First-principles data

DFT-LDA predicts that BeSe2Zn in I-42d has a V/N of 18.9 A^3/atom.
r2SCAN+D3(BJ) predicts that S2Se4V3 in P-3m1 has a V/N of 19.4 A^3/atom.
DFT-LDA predicts that orthorhombic tridymite (silicon dioxide) in C2221 (uniaxially strained by -2% along [001]) has a V/N of 14.4 A^3/atom. Measurements on unstrained SiO2 (C2221) find a volume of 15.08 Å³/atom (diffraction).
HSE06 hybrid DFT gives AlMo2 in I4/mcm a V/N of 15.1 A^3/atom.
HSE06 hybrid DFT predicts that CaRu2S6 in P-31m has a V/N of 17.9 A^3/atom.
r2SCAN meta-GGA gives HgMg3Se3Te in R3m a V/N of 28.7 A^3/atom.
PET-OMat-S (machine-learned potential) gives GeN4Si3 in Pm a V/N of 13.3 A^3/atom.
r2SCAN+rVV10 gives Cu3NiSc4 in P4/mmm a V/N of 16.4 A^3/atom.